{"formula": "Ba4CoCuO6", "sg": "C2/m", "xc": "r²SCAN", "remark": "without LO-TO splitting", "highest zone-center phonon frequency [cm-1]": 612}
{"formula": "Ga₂Ag₂STe₃", "sg": "C2", "xc": "r²SCAN", "remark": "without LO-TO splitting", "highest zone-center phonon frequency [cm-1]": 313}
{"formula": "Zn₃CdS₄", "sg": "P4̄m2", "xc": "GGA-PBEsol", "remark": "without LO-TO splitting", "highest zone-center phonon frequency [cm-1]": 324}
{"formula": "RhCaN", "sg": "P4/mmm", "xc": "rev-vdW-DF2", "remark": "without LO-TO splitting", "highest zone-center phonon frequency [cm-1]": 825}
{"formula": "B2AsN", "sg": "P-4m2", "case": "at 4 GPa", "xc": "r²SCAN", "remark": "without LO-TO splitting", "highest zone-center phonon frequency [cm-1]": 871}
{"formula": "YLaRbKTe₄", "sg": "P2/m", "case": "+1.6% biaxial strain in the (001) plane, other dimensions held", "xc": "GGA-PBEsol", "remark": "without LO-TO splitting", "highest zone-center phonon frequency [cm-1]": 157}
{"formula": "CuCs₅O₂Te", "sg": "P4/mmm", "case": "at 0.5 GPa", "xc": "r²SCAN+D3(BJ)-ATM", "remark": "without LO-TO splitting", "highest zone-center phonon frequency [cm-1]": 624}
{"formula": "In₂NP", "sg": "P3m1", "case": "+0.75% biaxial strain in the (0001) plane", "xc": "GGA-PBEsol", "remark": "without LO-TO splitting", "highest zone-center phonon frequency [cm-1]": 523}
{"formula": "Ga₅ZnTi₂", "sg": "Cmmm", "xc": "GGA-PBEsol", "remark": "without LO-TO splitting", "highest zone-center phonon frequency [cm-1]": 274}
{"formula": "NbW2C", "sg": "Cmcm", "xc": "GGA-PBEsol", "remark": "without LO-TO splitting", "highest zone-center phonon frequency [cm-1]": 538}
{"formula": "Ge2SiN4", "sg": "Fd-3m", "case": "+1% biaxial strain in the (111) plane", "xc": "r²SCAN", "remark": "without LO-TO splitting", "highest zone-center phonon frequency [cm-1]": 860}
{"formula": "InLiS₂", "sg": "P3m1", "xc": "GGA-PBEsol", "remark": "without LO-TO splitting", "highest zone-center phonon frequency [cm-1]": 394, "experiment": "InLiS2 (Pna21): highest zone-centre phonon = 400.4 cm⁻¹ (single crystal, polarized infrared reflectivity fit)"}